First-principles data

Crystal	Symmetry	System	Method	Average volume per atom [Å^3/atom]	measured
LiAlO2 (lithium aluminum oxide)	I-42d	I-42d ordered phase	r2SCAN	10.0	LiAlO2 (P41212): volume = 10.43 Å³/atom (345 K, diffraction)
hexagonal yttria	P-3m1	ε_[1-100] = -2.4%, uniaxial	PBEsol	13.2	unstrained Y2O3 (Ia-3): volume = 14.91 Å³/atom (diffraction)
Ag5ZrHf4	P4/mmm	-	vdW-DF3-opt1	18.8	-
antifluorite Rb2O	Fm-3m	-	PBEsol	25.1	volume = 25.52 Å³/atom (diffraction)
Hf2ZrSe4Te2	P3m1	-	r²SCAN+rVV10	27.2	-
HfMnCu2S4	I-42m	(010) biaxial strain, ε = +2%	HSE06	21.3	-
NbNi2Sn	Fm-3m	-	PBEsol	14.3	volume = 14.74 Å³/atom (diffraction)
Ag5Pd4	Immm	-	HSEsol	15.7	-
Te3As4	R-3m	ε_[0001] = +3%, uniaxial	rev-vdW-DF2	26.5	-
PdCo2Fe4Mn	I4/mmm	-	r2SCAN	12.4	-
SnK2MgS4	P-42m	-	OFR2	29.2	-
B2In3N4P	I-4m2	-	PBEsol	12.5	-
Ga6Al2P5Sb3	R3m	+0.8% biaxial strain in the (11-20) plane	PBEsol	23.5	-
V2Ag2MgBaO8	P-3	ε_[0001] = -1.6%, uniaxial	PET-OMat-S (machine-learned potential)	14.1	-
In2BAl2P5	I-4m2	-	GFN1-xTB (tight binding)	21.4	-
Ni2Pd2PtFe2	C2/m	-	r2SCAN	13.1	-
TiSHCl	R3m	-	SevenNet-l3i5+D3(BJ) (machine-learned potential)	14.1	-
rock salt scandium phosphide	Fm-3m	-	r2SCAN	18.9	volume = 18.74 Å³/atom (diffraction)
CoLaSi2	Cmcm	-	PET-OMat-S (machine-learned potential)	18.0	-
AlNi12P3	P4/mmm	(100) biaxial strain, ε = +1.6%	r2SCAN	10.6	-
SnGeTe3	P-31m	-	optB88-vdW	33.4	-
Pt2Mo	Immm	(010) biaxial strain, ε = -2%	HSE06	14.6	unstrained Pt2Mo (Immm): volume = 15.06 Å³/atom (diffraction)
ilmenite-type zinc metastannate	-	ε_[0001] = -1%, uniaxial	rigid-ion Morse (force field)	11.2	-
SnTi5	Cmmm	-	HSE06	17.7	-